Computed values

| Compound | Symmetry | Functional | Remark | Magnetic moment [μB per atom] | experiment |
|---|---|---|---|---|---|
| rhombohedral gallium trifluoride | - | r2SCAN+U | - | 0.00 | - |
| zinc tantalate (ZnTa2O6) | Imm2, No. 44 | HSE06 | - | 0.00 | - |
| USi2 | I41/amd | r²SCAN | the magnetic order is undecided | 0.00 | - |
| Sn2La4I3 | P-3m1, No. 164 | optB86b-vdW | - | 0.00 | - |
| Pb3GeSe4 | Pm-3m | r2SCAN+rVV10 | - | 0.00 | - |
| In4HgSb4Te | R3m, No. 160 | r²SCAN | - | 0.00 | - |
| Sc7Ag8Cs16SbBr48 | Fm-3m, No. 225 | HSEsol | - | 0.00 | - |
| Co5Y | P6/mmm, No. 191 | r²SCAN | - | 1.32 | saturation moment per atom = 1.283 μB (powder, 4.24 K, magnetization in fields up to 70 kOe) |